First-principles data

HSE06+D3(BJ) gives a phosphorus-for-selenium substitution (site 2 of 5) in Al4Ga4Te3Se5 in P3m1 (1 in 20) a calculated maximum gap around the Fermi energy of 1.169 eV and a calculated occupied-unoccupied gap of 0.160 eV.

r2SCANh predicts that the neutral indium vacancy (next to 4 P) in Al2In3NP4 in Cm (30-atom cell) (remark: doubtful) has a calculated maximum gap around the Fermi energy of 0.692 eV and a calculated occupied-unoccupied gap of 0.692 eV.

HSE06 predicts that Tl6SI4 in P4/mnc has a calculated maximum gap around the Fermi energy of 2.232 eV and a calculated occupied-unoccupied gap of 2.232 eV. Measurements on it find a band gap of 2.04 eV.

HSE06 predicts that Hg substituting for In (site 1 of 2) in CsInBr3 in I4/mmm (1 in 6) has a calculated maximum gap around the Fermi energy of 0.226 eV and a calculated occupied-unoccupied gap of 0.000 eV.

TPSS gives an indium-for-germanium substitution (3-fold site) in ZrGe2N4 in R3m (1 in 8) a calculated maximum gap around the Fermi energy of 1.187 eV and a calculated occupied-unoccupied gap of 0.000 eV.

HSE06 gives Sc substituting for Ba in tetragonal BaTiO3 in P4mm (1 in 8) a calculated maximum gap around the Fermi energy of 3.631 eV and a calculated occupied-unoccupied gap of 0.000 eV. When undoped BaTiO3 (perovskite, P4mm) is measured, the band gap is 3.3 eV (approximate).

HSEsol predicts that tetragonal BiOBr in P4/nmm has a calculated maximum gap around the Fermi energy of 2.962 eV and a calculated occupied-unoccupied gap of 2.962 eV. When it is measured, the band gap is 2.64 eV (matlockite, indirect).

HSE06 gives a neutral tin-on-selenium antisite defect (next to 3 Ca, 1 Mn and 2 Sn) in SnMnCa2Se4 in P2/m (32-atom cell) (remark: doubtful: the run may have ended in a false, metastable or unconverged electronic or spin state) a calculated maximum gap around the Fermi energy of 0.697 eV, a calculated occupied-unoccupied gap of 0.497 eV and a total spin magnetic moment of the cell of 18 Bohr magnetons.

PBEsol predicts that Ce substituting for Sc in wolframite-type ScNbO4 in P2/c (1 in 4) has a calculated maximum gap around the Fermi energy of 3.315 eV and a calculated occupied-unoccupied gap of 0.000 eV. As measured, ScNbO4 (P2/c) has an optical gap of 4.8 eV (from a fit with excitons, not a Tauc plot, at room temperature, by diffuse reflectance, on a powder).

r2SCAN+rVV10 gives Ga2In3P2Sb3 in C2 a calculated maximum gap around the Fermi energy of 0.589 eV and a calculated occupied-unoccupied gap of 0.589 eV.

HISS gives a neutral Pb-on-Cd antisite in a sheet of Pb3CdSSe3 (32-atom cell) a calculated maximum gap around the Fermi energy of 2.013 eV and a calculated occupied-unoccupied gap of 2.013 eV.

DD-RSH-CAM gives the neutral nitrogen vacancy (site 2 of 3) in Al5ScN6 in P-4m2 (48-atom cell) a calculated maximum gap around the Fermi energy of 2.475 eV and a calculated occupied-unoccupied gap of 0.000 eV.